rhombohedral Ba4N2HCl (R-3m) / G0W0 with spin-orbit coupling / theoretical E_gap 2.08 eV
hexagonal K3BaVS5 (P63mc) / HSE06 hybrid DFT / theoretical E_gap 0.91 eV
monoclinic CaMgPt2O6 (C2/m) / r2SCAN meta-GGA / theoretical E_gap 2.47 eV
trigonal Sr2SF2 (P-3m1) / HSE06 hybrid DFT / theoretical E_gap 4.70 eV
monoclinic K3Sb2 (C2/m) / r²SCAN+rVV10 / theoretical E_gap 0.00 eV
trigonal LiScCdP2 (P3m1) / HSE06 with spin-orbit coupling / theoretical E_gap 0.97 eV
TiGeTe4 (Cmc21) / HSE06 hybrid DFT / theoretical E_gap 0.77 eV
monoclinic ordered Na0.5Li0.5YO2 (C2) / DFT (PBEsol) / theoretical E_gap 4.31 eV
monoclinic KAg3Nb4O12 (Pm) / HSE06 hybrid DFT / theoretical E_gap 3.24 eV
InTiNbO6 (P42) / evGW0 / theoretical E_gap 4.29 eV
monoclinic SrY2Te4 (P2/m) / HSE06 hybrid DFT / theoretical E_gap 1.34 eV
monoclinic K2TiS2F2 (C2/m) / HSE06 hybrid DFT / theoretical E_gap 1.69 eV
monoclinic Ni2P3S (P21) / HSE06 hybrid DFT / theoretical E_gap 0.00 eV
double perovskite LiBa2ReO6 (Fm-3m) / HSE06 hybrid DFT / theoretical E_gap 3.25 eV
PbTa2O6 (P4/m) / HSE06 hybrid DFT / theoretical E_gap 4.13 eV
rhombohedral Bi3Ir2I3 (R32) / HSE06 hybrid DFT / theoretical E_gap 0.00 eV
monoclinic K2Ti3O7 (P21/m) / HSE06 hybrid DFT / theoretical E_gap 4.76 eV
trigonal CaMn2Sb2 (P-3m1) / r2SCAN meta-GGA / theoretical E_gap 0.42 eV
monoclinic Ag3Ir(CN)6 (Cm) / TASK / theoretical E_gap 4.09 eV
rhombohedral Bi2SnS4 (R-3m) / r2SCAN meta-GGA / theoretical E_gap 0.89 eV; vs measured: Bi2SnS4 (hexagonal): band gap = 0.54 eV
K2HgF4 (I4/mmm) / HSE06 hybrid DFT / theoretical E_gap 3.58 eV
orthorhombic ScAl2N3 (Cmc21) / r2SCAN meta-GGA / theoretical E_gap 3.33 eV
orthorhombic LiAlH4 (Cmmm) / r²SCAN+rVV10 / theoretical E_gap 2.98 eV
CsBr2F (P4/mmm) / HSE06 hybrid DFT / theoretical E_gap 2.97 eV
cubic ordered K0.25Na0.75H (Pm-3m) / HSE06 hybrid DFT / theoretical E_gap 3.96 eV
Cs2SnICl3 (Aem2) / r²SCAN+rVV10 / theoretical E_gap 1.73 eV
trigonal Ba4MoO4(PO4)2 (P-3m1) / r2SCAN meta-GGA / theoretical E_gap 4.33 eV
rhombohedral Na2TlAgF6 (R3) / DD-r²SCANH with spin-orbit coupling / theoretical E_gap 5.91 eV
Li2SrGeO4 (Pmn21) / r2SCAN meta-GGA / theoretical E_gap 4.73 eV
rhombohedral SnP2S6 (R3) / HSE06 hybrid DFT / theoretical E_gap 2.16 eV; vs measured: band gap = 2.3 eV (layered rhombohedral R3, single crystal, UV-Vis-NIR transmission)
rhombohedral RbBrO3 (R3m) / an optimally tuned hybrid with spin-orbit coupling / theoretical E_gap 6.80 eV
rhombohedral KCrTe2 (R-3m) / HSE06 hybrid DFT / theoretical E_gap 0.70 eV